Computed values

When orthorhombic barium titanium iridium oxide (Ba4TiIrO8) (Cmmm, no. 65) is calculated with r2SCAN, the volume per atom is 15 Å³ per atom.

We ran HSE06+D3 on HgZn4Te5 (R3m) and found that its volume per atom is 29 Å³ per atom.

When Cu2HgGeTe2Se2 (C2) is calculated with HSE06+D3, the volume per atom is 25 Å³ per atom.

We ran HSEsol on tetragonal indium telluride (InTe) (I4/mcm, no. 140) and found that its volume per atom is 31 Å³ per atom. As measured, InTe (Fm-3m) has a volume of 29.22 Å³/atom (diffraction).

When Li6CdCl8 (Fm-3m) is calculated with r2SCAN+rVV10, the volume per atom is 18 Å³ per atom.

We ran r2SCAN on TiGaSi (Cmcm) and found that its volume per atom is 15 Å³ per atom.

When tetragonal yttrium iron silicide (YFe2Si2) (I4/mmm, no. 139) is calculated with PBEsol, the volume per atom is 14 Å³ per atom.

We ran r2SCAN on tetragonal yttrium rhodium antimonide (YRh3Sb) (I4mm, no. 107) and found that its volume per atom is 19 Å³ per atom.

We ran r2SCAN on rhombohedral Sr-Ca-Al compound Sr2Ca2Al15 (R-3m, no. 166) and found that its volume per atom is 20 Å³ per atom.

We ran HSE06 on monoclinic O8P2Pb3 (C2/c, no. 15) and found that its volume per atom is 16 Å³ per atom. Experiment gives it a volume of 13.94 Å³/atom (298 K, diffraction).

When monoclinic Cd2O5Te (C2/c, no. 15) is calculated with r2SCAN, the volume per atom is 13 Å³ per atom.

We ran r2SCANh on monoclinic Sc-Os-Au compound Sc8OsAu2 (C2/m, no. 12) and found that its volume per atom is 21 Å³ per atom.

We ran LDA on orthorhombic iridium silicide (Ir2Si) (Pnma, no. 62) and found that its volume per atom is 13 Å³ per atom.

When tetragonal Mn-Fe-Ga compound MnFeGa2 (I4/mmm, no. 139) is calculated with r2SCAN, the volume per atom is 13 Å³ per atom.

When orthorhombic O2Si (Ibam, no. 72) is calculated with r2SCAN, the volume per atom is 13 Å³ per atom. Measurements on O2Si (P3221) find a volume of 12.56 Å³/atom (diffraction).

We ran r2SCAN on hexagonal Tb-Au-Cd compound TbAuCd (P-62m, no. 189) and found that its volume per atom is 23 Å³ per atom.